{"formula": "Pd2Cu13", "sg": "P-1", "case": "Pt substituting for Pd, 1 in 4", "xc": "r2SCAN", "a [Å]": 5.704, "b-axis lattice constant [Å]": 5.789, "lattice constant c [Å]": 6.289, "average of the 12 shortest interatomic distances from the doping site [Å]": 2.601, "atomic volume change ΔΩ/Ω0 [%]": 0.189}
{"formula": "As1 Au1 La1", "sg": "P6_3/mmc", "case": "substitutional silicon impurity at the arsenic site, 1 of 8 replaced", "xc": "r2SCAN", "a [Å]": 4.398, "lattice constant c [Å]": 8.559, "average of the 3 shortest interatomic distances from the doping site [Å]": 2.401, "atomic volume change ΔΩ/Ω0 [%]": -0.140}
{"formula": "Al3 As7 Ga4", "sg": "P1", "xc": "r2SCAN", "a [Å]": 5.671, "b-axis lattice constant [Å]": 6.946, "lattice constant c [Å]": 8.968}
{"formula": "Ge1 Hf2", "sg": "I4/mcm", "case": "substitutional iron impurity at the germanium site, 1 of 8 replaced", "xc": "r2SCAN", "a [Å]": 6.553, "lattice constant c [Å]": 5.330, "average of the 10 shortest interatomic distances from the doping site [Å]": 2.722, "atomic volume change ΔΩ/Ω0 [%]": -0.601}
{"formula": "Al2 Bi2 O7 Sr1", "sg": "R32", "xc": "HSE06", "a [Å]": 5.438, "lattice constant c [Å]": 23.49}
{"formula": "zinc sulphide", "sg": "Cm", "case": "substitutional silicon impurity at the zinc site (site 2 of 5), 1 of 15 replaced", "xc": "HSE06", "a [Å]": 6.659, "b-axis lattice constant [Å]": 3.812, "lattice constant c [Å]": 16.13, "average of the 4 shortest interatomic distances from the doping site [Å]": 2.480, "atomic volume change ΔΩ/Ω0 [%]": 0.679}
{"formula": "alpha-yttrium sulfide fluoride", "sg": "P4/nmm", "measured": "a = 3.77, c = 6.8 Å (α (PbFCl type), X-ray powder diffraction)", "xc": "HSE06", "a [Å]": 3.769, "lattice constant c [Å]": 6.818}
{"formula": "GaAl2P2As", "sg": "I-4m2", "case": "Pb substituting for Al, 10% Pb", "xc": "r2SCAN", "a [Å]": 3.951, "lattice constant c [Å]": 16.76, "average of the 4 shortest interatomic distances from the doping site [Å]": 2.714, "atomic volume change ΔΩ/Ω0 [%]": 2.780}
{"formula": "scheelite-type barium molybdate", "sg": "I4_1/a", "case": "substitutional palladium impurity at the molybdenum site, 1 of 4 replaced", "xc": "HSE06", "a [Å]": 5.610, "lattice constant c [Å]": 12.87, "average of the 4 shortest interatomic distances from the doping site [Å]": 1.792, "atomic volume change ΔΩ/Ω0 [%]": 0.096}
{"formula": "chalcopyrite AGSe", "sg": "I-42d", "case": "substitutional gold impurity at the gallium site, 1 of 8 replaced", "xc": "r2SCAN", "a [Å]": 5.965, "lattice constant c [Å]": 11.24, "average of the 4 shortest interatomic distances from the doping site [Å]": 2.544, "atomic volume change ΔΩ/Ω0 [%]": 0.509}
{"formula": "Co5 Cu7", "sg": "Cmmm", "xc": "r2SCAN", "a [Å]": 5.048, "b-axis lattice constant [Å]": 15.09, "lattice constant c [Å]": 3.553, "mass density [g/cc]": 9.076, "average nearest-neighbour interatomic distance [Å]": 2.484, "average nearest-neighbor distance around Co (CN = 12) [Å]": 2.517}
{"formula": "calcite-type aluminum orthoborate", "sg": "R-3c", "case": "substitutional manganese impurity at the aluminum site, 1 of 8 replaced", "xc": "r2SCAN", "a [Å]": 4.485, "lattice constant c [Å]": 13.83, "average of the 6 shortest interatomic distances from the doping site [Å]": 2.012, "atomic volume change ΔΩ/Ω0 [%]": 1.662}
{"formula": "Al3 Co1 Sc2", "sg": "P6_3/mmc", "case": "substitutional nickel impurity at the cobalt site, 16.7% Ni doping", "xc": "r2SCAN", "a [Å]": 5.266, "lattice constant c [Å]": 8.233, "average of the 6 shortest interatomic distances from the doping site [Å]": 2.556, "atomic volume change ΔΩ/Ω0 [%]": 0.159}
{"formula": "gamma′-TiCo3", "case": "substitutional lead impurity at the titanium site, 1 of 8 replaced", "xc": "r2SCAN", "remark": "doubtful", "a [Å]": 3.612, "average of the 12 shortest interatomic distances from the doping site [Å]": 2.632, "atomic volume change ΔΩ/Ω0 [%]": 2.189}
{"formula": "TaNb2MoS8", "sg": "P1", "xc": "rVV10", "a [Å]": 3.335, "b-axis lattice constant [Å]": 5.786, "lattice constant c [Å]": 12.74}
{"formula": "Ga1 N2 Ti4", "sg": "Cmcm", "xc": "r2SCAN", "a [Å]": 3.113, "b-axis lattice constant [Å]": 10.34, "lattice constant c [Å]": 10.74}
{"formula": "yttrium monocarbide", "sg": "C2/m", "xc": "r2SCAN", "a [Å]": 12.40, "b-axis lattice constant [Å]": 3.523, "lattice constant c [Å]": 8.912}
{"formula": "Mn6FeCo", "sg": "P4/mmm", "case": "Ru substituting for Fe, 1 in 4", "xc": "PBEsol", "remark": "doubtful", "a [Å]": 4.951, "lattice constant c [Å]": 3.466, "average of the 12 shortest interatomic distances from the doping site [Å]": 2.514, "atomic volume change ΔΩ/Ω0 [%]": 1.536}
{"formula": "ordered Sn0.6Ge0.4", "sg": "Cm", "xc": "r2SCAN", "a [Å]": 10.92, "b-axis lattice constant [Å]": 5.491, "lattice constant c [Å]": 8.376}
{"formula": "Au1 Ca2 Ge4 Ir3", "sg": "P-4m2", "xc": "r2SCAN", "a [Å]": 4.240, "lattice constant c [Å]": 10.29}
{"formula": "Ir3 Ni1", "sg": "P4/mmm", "xc": "r2SCAN", "a [Å]": 2.704, "lattice constant c [Å]": 7.276, "mass density [g/cc]": 19.82, "average nearest-neighbour interatomic distance [Å]": 2.609, "closest atom–atom distance [Å]": 2.579}
{"formula": "ordered PbSe0.5Te0.5", "sg": "I4_1/amd", "xc": "r2SCAN", "a [Å]": 6.377, "lattice constant c [Å]": 12.70}
{"formula": "Ce2 In1", "sg": "P6_3/mmc", "measured": "a = 5.562, c = 6.911 Å (powder)", "xc": "PBEsol", "a [Å]": 5.373, "lattice constant c [Å]": 6.557, "mass density [g/cc]": 8.004, "average nearest-neighbour interatomic distance [Å]": 3.161, "closest atom–atom distance [Å]": 3.102}
{"formula": "Bi1 Pd9 V2", "sg": "P4/mmm", "xc": "PBEsol", "a [Å]": 3.906, "lattice constant c [Å]": 11.81}